DFT results

With r²SCAN, we obtain for OsSrRb$_{2}$O$_{6}$ (Fm$\bar{3}$m, No. 225) a min. optical phonon freq. at Γ (imag. as negative) of 89.31 cm^-1. With PET-MAD-S 1.6 (machine-learned potential), we obtain for IrTa (P4/mmm, No. 123) an enthalpy of formation of -0.6 eV/atom. Calculations on Zn$_{3}$CdGe$_{2}$O$_{8}$ (R$\bar{3}$m, No. 166) with GGA-PBEsol yield an elastic Debye temperature θ$_{D}$ of 454.3 K. With r²SCAN, we obtain for rock-salt ZrN (Fm-3m) (+4.5% shear strain between [001] and [110]) a DOS near E$_{F}$ (about ±0.2 eV) of 0.317 states/eV per atom, a ⟨v$_{F}$⟩ of 10.30 10⁵ m/s and a shearing stress of 5.337 GPa. Calculations on W$_{2}$TaB$_{6}$ (R$\bar{3}$m, No. 166) with RPA@r2SCAN yield an enthalpy of formation of -0.3 eV/atom. With r2SCAN+D3(BJ), we obtain for γ-GaSe (R3m) (+1.6% uniaxial strain along [1-100]) an energy relative to the unstrained structure of 1.810 meV/atom and a uniaxial stress σ (positive in tension) of 1.523 GPa. Calculations on B19 IrW (Pmma, No. 51) with r2SCAN+D3(BJ) yield a mean atomic volume of 15 Å³ per atom. When IrW (Pmma) is measured, the volume is 14.78 Å³/atom (diffraction). With r²SCAN, we obtain for AlGaPBi (Cc, No. 9) an enthalpy of formation of -0.3 eV/atom. Calculations on VMo$_{2}$ZrSi$_{4}$ (Pmm2, No. 25) with HSE yield a theoretical E$_{g}$ of 0.0 eV. Calculations on Pt$_{2}$MnMg (Pmmm, No. 47) with AM05 yield a DOS near E$_{F}$ (about ±0.4 eV) of 0.369 states/eV per atom and a largest single-site spin moment (m$_{max}$) of 3.810 μ_B. With HSE, we obtain for CuAg7Ge (Imm2) a DOS near E$_{F}$ (about ±0.4 eV) of 0.231 states/eV per atom and a mixing energy relative to Cu$_{8}$Ge and Ag$_{8}$Ge in the I4/mmm structure of 31.41 meV/atom. Calculations on AuVTi$_{2}$ (P4/mmm, No. 123) with SevenNet-0 (machine-learned potential) (remark: without LO-TO splitting) yield a highest Γ-point phonon frequency of 207 cm^-1. Calculations on anti-rutile dititanium nitride with r²SCAN yield a min. optical phonon freq. at Γ (imag. as negative) of 79.22 cm^-1. Calculations on B$_{3}$N$_{2}$As (C222, No. 21) with GGA-PBEsol yield an enthalpy of formation of -0.2 eV/atom. Calculations on InMoHf$_{2}$ (P4/mmm, No. 123) (2 GPa) with r²SCAN yield a mean atomic volume of 20 Å³ per atom. Calculations on AlWO$_{4}$ (Cmmm, No. 65) with r2SCAN+SOC yield a DOS near E$_{F}$ (about ±0.2 eV) of 0.170 states/eV per atom.